DFT results

| compound | symmetry | system | theory | calculated largest eigenvalue gap in the neighborhood of the Fermi level [eV] | calculated occupied-unoccupied gap [eV] | lab value |
|---|---|---|---|---|---|---|
| TlMgO6I | P312 | neutral He interstitial, 27-atom host supercell | HSE | 2.092 | 2.092 | - |
| Tl2Hg3Se4 | C2/c | neutral Tl vacancy, 36-atom cell | optB88-vdW | 1.262 | 0.000 | undoped Tl2Hg3Se4 (C2/c): optical gap 1.57 eV (at an unstated temperature) |